At the PET-OMAD-S+D3(BJ) (machine-learned potential) level, ZrSnS4 [P2/m, monoclinic] (+2% uniaxial strain along [001], other dimensions held) (remark: without LO-TO splitting) shows a top optical phonon of 332 cm-1. According to PBE, Y6MoO12 [R-3, rhombohedral] (remark: doubtful) has a hole mass (harmonic mean over directions) of 2.418 m_e. At the LDA level, FeGa2Te4 [P-42m, tetragonal] shows a net moment of 0.00 μB/atom. According to GFN1-xTB (tight binding), Co2NiSi6 [I4/mmm, tetragonal] (+2% biaxial strain in the (100) plane, other dimensions held) has an energy relative to the unstrained cell of 9.477 meV/atom and a mean in-plane stress, positive in tension of 5.055 GPa. At the PBEsol level, Co6PdGaN2 [P4/mmm, tetragonal] (+1.5% shear strain between [110] and [001]) shows a mean distance to the nearest neighbour of 2.000 Å, a shortest distance from Ga to its first shell of neighbours of 2.551 Å and a longest distance from Ga to its first shell of neighbours of 2.624 Å. As measured, unstrained InPS4 (I-4) has a band gap of 3.44 eV. According to PBEsol, InPS4 [I-4, tetragonal] (-1.5% biaxial strain in the (100) plane) has a calculated band gap of 2.15 eV. As measured, unstrained HfO2 (monoclinic, P21/c) has a smallest direct gap of 5.61 eV (powder, 300 K, diffuse reflectance). At the HSE06@PBE level, polar orthorhombic HfO2 [Pca2_1, orthorhombic] (+2.4% uniaxial strain along [100], other dimensions held) shows a calculated smallest direct gap of 6.488 eV. According to r²SCAN+rVV10, BiVN2Br2 [Amm2, orthorhombic] has a net moment of 0.00 μB/atom. According to PBEsol, orthorhombic ZnSiN2 [Pna21] (+1% biaxial strain in the (001) plane) has a hole mass (harmonic mean over directions) of 1.125 m_e, an energy relative to the unstrained cell of 2.552 meV/atom and a mean in-plane stress, positive in tension of 4.428 GPa. At the PET-MAD-S 1.6 (machine-learned potential) level, GeWO5 [I4mm, tetragonal] (at 4.5 GPa) shows a volume of 15.5 Å³/atom. At the MACE-MPA-0 (machine-learned potential) level, RhNi2 [P-3m1, trigonal] shows a volume of 12.3 Å³/atom. At the PBEsol level, TiSiO4 [Cmmm, orthorhombic] (on the lattice of GeSiO4) shows a calculated smallest direct gap of 1.079 eV. At the PBEsol level, Sn2GeSi [P-4m2, tetragonal] (+1% biaxial strain in the (001) plane) shows a volume of 28.0 Å³/atom. According to PBE, Ga7PAs6 [R3m] (-3.6% biaxial strain in the (0001) plane) has a strain normal to the (0001) plane of 1.593 %. In experiments on unstrained IrO2 (rutile, P42/mnm), a = 4.51, c = 3.15 Å. In experiments on unstrained IrO2 (tetragonal, P42/mnm), the density is 11.7 g/cm³ (298 K). According to r2SCAN, rutile IrO2 (-1% biaxial strain in the (110) plane) has a lattice constant a of 4.497 Å, a lattice constant c of 3.146 Å, a density of 11.70 g/cm³, a mean distance to the nearest neighbour of 1.959 Å, a shortest distance from Ir to its first shell of neighbours of 1.945 Å and a longest distance from Ir to its first shell of neighbours of 1.998 Å. As measured, BN (P-6m2) has an optical gap of 6.04 eV (deep-UV cryogenic micro-photoluminescence of the exciton). At the GW (G0W0@PBEsol) level, BN [P-6m2, hexagonal] shows a calculated band gap of 5.94 eV. In experiments on FeCo (Pm-3m), the saturation moment per atom is 2.4 μB (nearly complete atomic order). At the PBE+rVV10L level, CsCl-type FeCo shows a net moment of 2.27 μB/atom. At the r2SCAN level, LiBiVO4 [Imma] shows a largest spin moment on one atom of 1.070 μB. At the PBEsol level, Hf3Ge3N8 [R3, rhombohedral] shows a density of 7.750 g/cm³, a mean distance to the nearest neighbour of 1.894 Å, a lattice constant a of 9.964 Å and a mean distance from the Hf site to its 4 nearest neighbours of 2.030 Å. At the PBE+D3(BJ) level, NbWMo2Se8 [Pmm2] (+0.8% biaxial strain in the (010) plane) shows a volume of 20.3 Å³/atom. According to vdW-DF-cx, TiW [Cmmm, orthorhombic] (+2% biaxial strain in the (010) plane) has a density of states within about 0.2 eV of the Fermi level of 1.497 states/eV per atom and a mean Fermi velocity of 3.837 10⁵ m/s. At the WC level, AlInO3 [R-3, rhombohedral] shows a calculated band gap of 2.56 eV. In the lab, CoO (NaCl type) shows an ordered moment of 3.8 μB (for Co, low temperature, type 2 structure, moment 11.5 deg from [001], neutron diffraction). According to PBEsol, CoO [P6_3/mmc, hexagonal] has a density of states within about 0.2 eV of the Fermi level of 1.177 states/eV per atom, a mean Fermi velocity of 1.549 10⁵ m/s and a largest spin moment on one atom of 2.311 μB. According to r²SCAN+D3(BJ)-ATM, CaAsTe3 [R-3, rhombohedral] (remark: doubtful: it includes the strain energy of another functional's geometry) has an energy of formation of -0.65 eV/atom.